Simulation summary

PBEsol run on CSi₄Sn₃ in Pm finished: formation energy from the elements = 0.3 eV/atom
PBE run on AsBrCuGa in I2₁2₁2₁ (remark: doubtful: the gap is so narrow that the bands may be crossed or inverted) finished: calculated minimum direct band gap = 0.192 eV
MACE-MPA-0 (machine-learned potential) run on GeHfNi in P4/nmm (remark: without LO-TO splitting) finished: highest-frequency Γ mode without LO–TO splitting = 226 cm⁻¹
PBE+D3(BJ) run on I₂MoP₂W in P-6m2 finished: density ρ = 8.479 g/cm³, average nearest-neighbor distance = 2.611 Å, a-axis length = 3.327 Å, length of lattice vector c = 12.16 Å, mean I-site bond distance (CN = 3) = 2.796 Å
PBEsol run on Al₃InP₄ in Pm, at 1 GPa finished: m_h* (harmonic average over directions) = 0.369 m0
PET-OMAD-S (machine-learned potential) run on NNb₂Si in P4/mmm finished: G_VRH = 82.41 GPa, E_VRH = 217.2 GPa, elastic stiffness c11 = 309.4 GPa, elastic stiffness c12 = 206.9 GPa, elastic stiffness c13 = 90.60 GPa, elastic stiffness c33 = 394.0 GPa
PBE run on BaF₄Hg in R-3m, at 2 GPa finished: volume per atom = 17 Å3/atom
HSE06@PBE run on Ga2TeSe in P-6m2, at 3 GPa finished: calculated band gap = 0.8 eV [experiment: GaTe0.5Se0.5 (alloy, monoclinic, C2/m): band gap = 1.8 eV (nanostructure, photoluminescence)]
rev-vdW-DF2 run on AsIPb₂ in Amm2, at 3 GPa finished: longest Pb–neighbour distance in the first coordination sphere = 3.227 Å, dilatation ΔV/V = -8.697 %
PBE run on NaS in P6₃/mmc, started as NiAs type finished: volume per atom = 21 Å3/atom [experiment: NaS (R-3m): volume = 26.23 Å³/atom (diffraction)]
rev-vdW-DF2 run on NbPtS₄ in P2/m finished: density of states within about 0.2 eV of the Fermi energy = 0.599 states/eV per atom
PBE run on NbCr2Ru3B3 in Pmma finished: volume per atom = 11 Å3/atom
rVV10 run on PtSe₄Sn in P-3m1, -0.5% biaxial strain in the (0001) plane finished: volume per atom = 24 Å3/atom
PBE run on CaGe2SiS5 in Cm finished: average electron effective mass = 1.51 m0
PBEsol run on AsS₃Tl₃ in R3m, at 0.5 GPa finished: m_h* (harmonic average over directions) = 0.351 m0
PBEsol run on Ir₅Th in P6/mmm finished: density ρ = 19.05 g/cm³, average nearest-neighbor distance = 2.706 Å, a-axis length = 5.272 Å, length of lattice vector c = 4.321 Å, mean distance between the Ir site and its first-shell neighbors = 2.640 Å [experiment: a = 5.315, c = 4.288 Å (CaZn5 type)]